Simulation summary

* WMoS2Se2 (space group Pmm2): sX-LDA calculated widest gap near the Fermi level 0.956 eV, calculated gap between filled and empty levels 0.956 eV [experiment: WMoS2Se2 (alloy, P63/mmc): optical gap 1.74 eV (nanostructure, UV-Vis absorbance)]
* TiCo (space group Pnma): r2SCAN+rVV10 density of states within about 0.2 eV of the Fermi level 0.875 states/eV per atom
* Ti4NiAg (space group P4/mmm): optPBE-vdW density of states within about 0.4 eV of the Fermi level 0.816 states/eV per atom
* ThCr2Si2-type GdIr2Si2(100), 6.1 Å thick layer: HSE06 hybrid DFT (remark: not the ground state) density of states within about 0.2 eV of the Fermi level 0.363 states/eV per atom, spin polarisation near the Fermi level 12.13 %, largest spin moment on one atom 7.175 μB